| formula | symmetry | case | functional | remark | result | measured |
|---|---|---|---|---|---|---|
| ZrPtS₄ | P2/m | uniaxially strained by +3% along [001] | GGA-PBEsol | - | theoretical smallest direct gap 0.732 eV | - |
| ordered Mg₀.₄Cd₀.₄Hg₀.₂S | R3m | uniaxial strain ∥ [0001]: -2.25%, transverse dimensions constant | GGA-PBEsol | - | mean distance to the nearest neighbour 2.465 Å; shortest distance from S to its first shell of neighbours 2.418 Å; longest distance from S to its first shell of neighbours 2.525 Å | - |
| Sn₃SSe₅ | - | freestanding sheet | HSE06 | doubtful | electron affinity 5.19 eV | - |
| InAlO₃ | R32 | - | r²SCAN | doubtful | hole mass (harmonic mean over directions) 1.745 m_e | - |
| TiO2 | Pnma | +3% biaxial strain in the (001) plane | GGA-PBE | - | longest distance from Ti to its first shell of neighbours 1.988 Å; strain normal to the (001) plane -4.755 % | - |
| Co₇Ir₃ | P3m1 | - | GGA-PBEsol | - | magnetic moment 1.32 μB/atom | - |
| ordered Mo₀.₅W₀.₅FeGa₂Ge₂ | I4̄2m | - | MACE-MPA-0 (machine-learned potential) | - | formation energy -0.01 eV/atom | - |
| Rb₄K₂Fe₂O₅ | C2/m | - | r²SCAN | - | largest spin moment on one atom 3.480 μB | - |
| BiIn3O6 | R3 | -1.2% biaxial strain in the (11-20) plane | PW91 | - | theoretical smallest direct gap 2.276 eV | - |
| Li3P | Fm-3m | - | GGA-PBEsol | - | shear modulus (Hill average) 38.68 GPa; Young's modulus (Hill average) 90.59 GPa; elastic constant C11 68.84 GPa; elastic constant C12 34.43 GPa; elastic constant C44 65.94 GPa | - |
| Hf₂ZrSiO₈ | I4̄m2 | +1.5% equibiaxial strain in (001), other strain components zero | r²SCAN | - | hole mass (harmonic mean over directions) 3.223 m_e; energy relative to the unstrained cell 6.994 meV/atom; mean in-plane stress, positive in tension 6.606 GPa | - |
| In3Al2As2Sb3 | R3m | +2% biaxial strain in the (0001) plane, other dimensions held | GGA-PBE | - | energy relative to the unstrained cell 7.967 meV/atom; mean in-plane stress, positive in tension 1.976 GPa | - |
| LiAgClBr | P4/mmm | - | GGA-PBEsol | - | formation energy -1.06 eV/atom | - |
| MoReS₃Se | Pmm2 | biaxially strained by -0.8% in the (010) plane | rev-vdW-DF2 | - | density of states within about 0.4 eV of the Fermi level 0.418 states/eV per atom; energy relative to the unstrained cell 1.371 meV/atom; mean in-plane stress, positive in tension -1.482 GPa | - |
| CaIn₂Si₂O₈ | P3̄c1 | - | MACE-MPA-0 (machine-learned potential) | - | elastic constant C44 23.02 GPa | - |
| CaCu5-type ThNi₅ | - | biaxially strained by +0.75% in the (0001) plane | LDA | - | magnetic moment 0.10 μB/atom | - |
| Li₃Cl₂F | I4/mmm | - | GW (G0W0 from PBE) | - | theoretical band gap 9.13 eV | - |
| tetragonal perovskite PbTiO₃ | - | +1% equibiaxial strain in (001), other strain components zero | GGA-PBE | - | static dielectric constant 33.5 | unstrained PbTiO3 (perovskite, P4mm): static permittivity = 190 (practical ceramic, possibly modified) |
| EuNi₂As₂ | I4/mmm | - | PW91 | - | theoretical band gap 0.00 eV | - |
| ordered In₀.₄Ga₀.₆N | C2 | - | GGA-PBE | - | electron effective mass 0.06 m_e | - |
| WSSe | - | freestanding sheet | MS2 | doubtful | ionization potential 5.21 eV | - |
| zinc-blende CdTe | - | - | PBE+D3 | - | volume 35.0 Å³/atom | volume = 34.01 Å³/atom (diffraction) |
| NaBiO₃ | R3c | - | MACE-MPA-0+D3(BJ) (machine-learned potential) | - | shear modulus (Hill average) 45.83 GPa; Young's modulus (Hill average) 119.2 GPa; elastic constant C11 167.4 GPa; elastic constant C12 73.85 GPa; elastic constant C13 71.39 GPa; elastic constant C33 133.5 GPa | - |
| zinc-blende InAs | F-43m | - | r²SCAN+D4 | doubtful: the gap is so narrow that the bands may be crossed or inverted | theoretical band gap 0.14 eV | band gap = 0.36 eV (sphalerite, at Γ) |
| CdO | F-43m | - | WC | without LO-TO splitting | highest zone-center phonon 336 cm-1 | CdO (rocksalt, Fm-3m): highest zone-centre phonon = 262 cm⁻¹ (infrared measurements) |
| perovskite KZnF₃ | - | uniaxial strain ∥ [001]: +2%, transverse dimensions constant | GGA-PBEsol | without LO-TO splitting | highest zone-center phonon 417 cm-1 | KZnF3 (Pm-3m): highest zone-centre phonon = 408 cm⁻¹ (at room temperature, by infrared reflectivity, on a single crystal) |
| Bi₂SSeTe | R3m | - | PBE+D3(BJ) | - | density 7.567 g/cm³; mean distance to the nearest neighbour 2.948 Å; lattice constant a 4.171 Å; lattice constant c 28.70 Å; mean distance from the Bi site to its 6 nearest neighbours 2.966 Å | - |
| Fe₂PdZn | Pmm2 | - | GGA-PBE | - | magnetic moment 0.00 μB/atom | - |
| wurtzite Si₀.₅Ge₀.₅ | - | - | GGA-PBE | - | theoretical band gap 0.39 eV | Si0.5Ge0.5 (alloy, amorphous): optical gap = 1.45 eV (film, hydrogenated a-Si,Ge:H, about 50 at.% Ge, glow discharge, Tauc plot) |
| WGeSi | Cm | - | GGA-PBEsol | - | shortest distance from W to its first shell of neighbours 2.587 Å; longest distance from W to its first shell of neighbours 2.719 Å | - |
| Cd4SSe2Te | P3m1 | - | Stillinger-Weber (force field) | - | volume 28.4 Å³/atom | - |
| ZrMoN₂ | R3̄m | - | PET-MAD-S 1.6 (machine-learned potential) | - | lowest optical phonon at the zone centre (negative if imaginary) -128.1 cm⁻¹ | - |